crystal  space group  case  functional  result  measured
gold chromium sulfide (AuCrS2)  #166  neutral Au vacancy, 28-atom cell  GGA-PBE  average nearest-neighbor outward relaxation at the defect site -0.064 Å; displacement d_max of the most displaced host atom 0.086 Å  -
tetragonal Fe2BaAs2  -  -  GGA-PBEsol  atomic volume 18.8 A^3/atom  volume = 20.43 Å³/atom (293 K, diffraction)
cubic ZrN  -  (001)-oriented surface, 4.6 Å film  LDA  work function φ 2.95 eV  ZrN (Fm-3m): work function = 3.9 eV
CdMgSi2As4  #82  Sn incorporated on the As sublattice, 1 in 20  GGA-PBEsol  substitution energy E_sub 1.54 eV  -